DFT results

formula & space group & case & theory & remark & result & measured \\
\hline
Ga$_2$Al$_2$PAs$_3$ & P-4m2 & - & optB88-vdW & - & hole conductivity effective mass (directional harmonic mean) 0.195 m_0 & - \\
SnGeS2 & Pmn21 & - & GLLB-SC & - & hole conductivity effective mass (directional harmonic mean) 0.358 m_0 & - \\
LiScCoH5 & P4/nmm & - & TPSS & doubtful: the gap is so narrow that the bands may be inverted & hole conductivity effective mass (directional harmonic mean) 0.519 m_0 & - \\
Ga$_3$PAs$_2$ & Cc & +2.25% biaxial strain in the (010) plane & LDA & - & hole conductivity effective mass (directional harmonic mean) 0.084 m_0; strain energy per atom 11.19 meV per atom; average in-plane stress (tensile positive) 3.641 GPa & - \\
Mg$_2$Cd$_2$ZnHgTe$_6$ & C2 & -1% biaxial strain in the (100) plane & LDA & - & hole conductivity effective mass (directional harmonic mean) 0.197 m_0; strain energy per atom 0.904 meV per atom; average in-plane stress (tensile positive) -0.453 GPa & - \\
CsPbBr$_3$ & Amm2 & +1.2% uniaxial strain along [010] & LDA & - & hole conductivity effective mass (directional harmonic mean) 0.199 m_0 & unstrained CsPbBr3 (Pnma): hole mass 0.24 m_e (single crystal, angle-resolved photoelectron spectroscopy) \\
ScSn$_2$TaO$_6$ & Pmm2 & - & LAK & doubtful & hole conductivity effective mass (directional harmonic mean) 0.540 m_0 & - \\
fluoroperovskite CsCaF$_3$ & - & - & PBEsol & doubtful & hole conductivity effective mass (directional harmonic mean) 3.147 m_0 & - \\
GaNaTe2 & I-42d & lattice fixed to that of AgGaTe2 & PBEsol & - & hole conductivity effective mass (directional harmonic mean) 0.426 m_0 & - \\
Pb$_2$HfTiO$_6$ & P4mm & +0.75% biaxial strain in the (100) plane & PBE & - & hole conductivity effective mass (directional harmonic mean) 0.572 m_0; strain energy per atom 0.753 meV per atom; average in-plane stress (tensile positive) 1.402 GPa & - \\
InGa4N5 & R3m & -3% biaxial strain in the (0001) plane & LDA & - & hole conductivity effective mass (directional harmonic mean) 0.478 m_0; average in-plane stress (tensile positive) -13.38 GPa & - \\
HfZrS$_4$ & P2/m & -2% biaxial strain in the (100) plane & r²SCAN+rVV10 & - & hole conductivity effective mass (directional harmonic mean) 0.645 m_0 & - \\
MgIr$_2$O$_4$ & Fd-3m & +3% biaxial strain in the (001) plane & PBEsol & doubtful & hole conductivity effective mass (directional harmonic mean) 3.590 m_0 & - \\
CaSrHf$_2$O$_6$ & Amm2 & - & PBEsol & doubtful & hole conductivity effective mass (directional harmonic mean) 1.553 m_0 & - \\
GaAlO$_3$ & Cm & - & PBE & - & hole conductivity effective mass (directional harmonic mean) 3.464 m_0 & - \\
Rb$_2$Sn$_2$O$_3$ & R-3m & -0.5% biaxial strain in the (0001) plane & PBE & doubtful: the differences between the cells may be largely numerical noise or rounding & hole conductivity effective mass (directional harmonic mean) 0.249 m_0 & - \\
Zn$_2$STe & P3m1 & -0.75% biaxial strain in the (11-20) plane & PBE+D3(BJ) & - & hole conductivity effective mass (directional harmonic mean) 0.254 m_0; strain energy per atom 0.979 meV per atom; average in-plane stress (tensile positive) -0.817 GPa & - \\
Zn$_5$S$_4$Se & R3m & - & PBEsol & - & hole conductivity effective mass (directional harmonic mean) 0.375 m_0 & - \\
In2SeS & P-6m2 & - & PBE+D4 & - & hole conductivity effective mass (directional harmonic mean) 0.159 m_0 & - \\
NaCaBO$_3$ & C2/c & - & LAK & doubtful & hole conductivity effective mass (directional harmonic mean) 1.916 m_0 & - \\
Mg$_2$TiSiO$_6$ & R-3 & R-3 order with 100% unlike pairs & LDA & doubtful & hole conductivity effective mass (directional harmonic mean) 2.754 m_0 & - \\
HfZr$_2$TiO$_8$ & I-42m & +3% uniaxial strain along [100] & mBJ & - & hole conductivity effective mass (directional harmonic mean) 1.984 m_0 & - \\
Ge$_8$SSe$_7$ & Cm & +1.6% biaxial strain in the (001) plane & optB88-vdW & doubtful & hole conductivity effective mass (directional harmonic mean) 0.428 m_0 & - \\
Ga$_2$SeS & P6$_3$mc & - & r²SCAN+D4 & - & hole conductivity effective mass (directional harmonic mean) 0.414 m_0 & - \\